Calculations on GaPO<sub>4</sub> (#82) with PW91 yield a cell volume per atom of 14.9 Å^3/atom. Measurements on GaPO4 (P3121) find a volume of 12.74 Å³/atom (293 K, diffraction).

Calculations on IrO<sub>2</sub> (#136) ((001) biaxial strain, ε = -1.5%) with GGA-PBEsol yield a cell volume per atom of 10.4 Å^3/atom. Experimentally, unstrained IrO2 (P42/mnm) has a volume of 10.68 Å³/atom (diffraction).

Calculations on Rb2KCrF6 (Fm-3m) with SevenNet-l3i5 (machine-learned potential) yield a cell volume per atom of 18.2 Å^3/atom. Experiment gives Rb2KCrF6 (Fm-3m) a volume of 17.14 Å³/atom (diffraction).

With GGA-PBEsol, we obtain for TaNb3S8 (Cmmm) a cell volume per atom of 19.8 Å^3/atom.

With GGA-PBE, we obtain for HfZrTi<sub>2</sub>Si<sub>4</sub> (#6) ((001) biaxial strain, ε = +1%) a cell volume per atom of 16.5 Å^3/atom.

With r²SCAN+D3(BJ), we obtain for Al<sub>2</sub>GaP<sub>3</sub> (#9) ((001) biaxial strain, ε = +3%) a cell volume per atom of 21.2 Å^3/atom.

With PET-OMAD-S (machine-learned potential), we obtain for HfZrO4 (I-4m2) a cell volume per atom of 14.0 Å^3/atom.

With SCC-DFTB (tight binding), we obtain for hexagonal diamond Si (P63/mmc) (-0.5% uniaxial strain along [1-100]) a cell volume per atom of 20.3 Å^3/atom. When unstrained Si (Fd-3m) is measured, the volume is 20.02 Å³/atom (298 K, diffraction).

With GGA-PBE, we obtain for CrN (I4/mmm) a cell volume per atom of 8.9 Å^3/atom. In experiments on CrN (Fm-3m), the volume is 8.92 Å³/atom (diffraction).

Calculations on Ge3Ga2Te6 (R3m) (+2% biaxial strain in the (0001) plane) with vdW-DF-cx yield a cell volume per atom of 28.1 Å^3/atom.

With GGA-PBE, we obtain for YAgGe (#189) (-2% uniaxial strain parallel to [11-20]) a cell volume per atom of 20.9 Å^3/atom.

Calculations on RuMn<sub>3</sub>N (#5) with GGA-PBE (remark: not the ground state; doubtful) yield a cell volume per atom of 11.4 Å^3/atom.

Calculations on MgSr<sub>2</sub>TeO<sub>6</sub> (#123) (pressure: 4 GPa) with GGA-PBEsol yield a cell volume per atom of 12.5 Å^3/atom.

With GGA-PBEsol, we obtain for ordered FeSn<sub>0.5</sub>Si<sub>0.5</sub> (#187) a cell volume per atom of 14.9 Å^3/atom.

With GFN1-xTB (tight binding), we obtain for γ-CuBr (F-43m) a cell volume per atom of 24.5 Å^3/atom. In the lab, it shows a volume of 23.09 Å³/atom (diffraction).

Calculations on PbAl<sub>2</sub>ZrO<sub>6</sub> (#155) with GGA-PBEsol yield a cell volume per atom of 10.4 Å^3/atom.